Calculated properties

[HSE06+D3(BJ)] CdI2-type HfS2, +1.5% [11-20] uniaxial strain: calculated Eg^dir = 2.737 eV
[HISS] InSeO3F in P21/m, no. 11: calculated Eg^dir = 5.930 eV
[DFT-HSE06] Zn2Hg2STe3 in Pm, no. 6, at 4 GPa: calculated Eg^dir = 0.390 eV
[AM05] α-SrSiO3 in C2/c: calculated Eg^dir = 4.903 eV
[HISS+SOC] TiAg4Te4 in I-42m, no. 121: calculated Eg^dir = 1.942 eV, hole effective mass (harmonic mean over directions) = 0.567 m₀, VRH shear modulus G = 12.74 GPa, Hill-averaged Young's modulus = 34.15 GPa, C11 = 51.81 GPa, C12 = 27.76 GPa
[optB86b-vdW] β-NaFeO2-type ZnGeN2, biaxial ε∥ = +0.75%, (001) plane: calculated Eg^dir = 1.888 eV [observed: ZnGeN2 (Pna21): band gap 3.4 eV (vapor-liquid-solid grown, photoluminescence)]
[M08-HX] Al3GaIn4P8 in P-4m2, no. 115: calculated Eg^dir = 4.341 eV
[LDA+U] Zn4HgMg3S8 in P3m1, no. 156: calculated Eg^dir = 1.067 eV
[PBE0] NbLa2KO6 in C2/m, no. 12: calculated Eg^dir = 6.052 eV
[PBE0] BeCdSe2 in Cm, -2.25% biaxial strain in the (010) plane, other dimensions held: calculated Eg^dir = 3.409 eV
[DFT-HSE06] SnGeSi4 in P3m1, no. 156, +1.6% [0001] uniaxial strain (remark: doubtful): calculated Eg^dir = 0.538 eV
[TASK] ScGa3Zn2O8 in R-3m, no. 166, using the Zn2Ga3AlO8 cell parameters: calculated Eg^dir = 4.778 eV
[r2SCANh] Zn3CdMgS5 in R3m, no. 160, +2% [1-100] uniaxial strain: calculated Eg^dir = 2.849 eV
[DD-r2SCANH] Al4BAs5 in R3m, no. 160: calculated Eg^dir = 1.168 eV
[DFT-HSE06] Pb3GeSe4 in P4/mmm, no. 123: calculated Eg^dir = 0.544 eV, hole effective mass (harmonic mean over directions) = 0.113 m₀
[DFT (LDA)] Zn2HgCdS4 in P-42m, no. 111: calculated Eg^dir = 0.818 eV
[r2SCANh] TiSi2-type Al2Ru: calculated Eg^dir = 1.794 eV
[PBE0] Al5P2As2Sb in R3m, no. 160, at 1.5 GPa: calculated Eg^dir = 2.232 eV
[DFT-HSE06] Ga3In2P4As in R3m, no. 160: calculated Eg^dir = 1.035 eV, hole effective mass (harmonic mean over directions) = 0.240 m₀
[DFT-HSE06] Zn2HgCdSe4 in P-42m, no. 111: calculated Eg^dir = 1.286 eV
[DFT-HSE06] AcBr2I in Cmcm, no. 63: calculated Eg^dir = 4.019 eV
[DFT-r2SCAN] AlBNP in Pmc21: calculated Eg^dir = 1.411 eV
[DD-RSH-CAM] SnMg2GeN4 in Pmn21, no. 31, -1% [100] uniaxial strain: calculated Eg^dir = 3.358 eV
[DFT-r2SCAN] Cd4BeSSe4 in R3m, no. 160: calculated Eg^dir = 1.304 eV
[WC] ordered Ga0.75Al0.25N in I-42m, no. 121: calculated Eg^dir = 2.259 eV [observed: Ga0.75Al0.25N (alloy, P63mc): band gap 3.95 eV (film, 106 nm, 300 K, spectroscopic ellipsometry)]
[HSEsol] Al3BSb4 in Amm2, no. 38: calculated Eg^dir = 0.371 eV
[optB86b-vdW] ZnMg2O3 in Immm, no. 71: calculated Eg^dir = 3.706 eV
[SOGGA11-X] Zn2SrP2 in P-3m1, no. 164: calculated Eg^dir = 3.430 eV [observed: smallest direct gap 1.89 eV (powder, diffuse reflectance)]
[PBE0-1/3] V2MgO6 in C2/m, no. 12, -1.2% [100] uniaxial strain (remark: doubtful: a label or description may not fit the structure that was computed): calculated Eg^dir = 5.908 eV
[DD-r2SCANH] ordered Mg0.75Zn0.25Se in Amm2, no. 38, biaxial ε∥ = -1%, (010) plane: calculated Eg^dir = 4.071 eV
[DFT-HSE06] Al2BAs3 in I-4m2, no. 119, at 2 GPa: calculated Eg^dir = 1.665 eV
[r2SCAN+rVV10] ZnK2Cs2P2 in R-3m, no. 166, biaxial ε∥ = +0.75%, (11-20) plane: calculated Eg^dir = 1.438 eV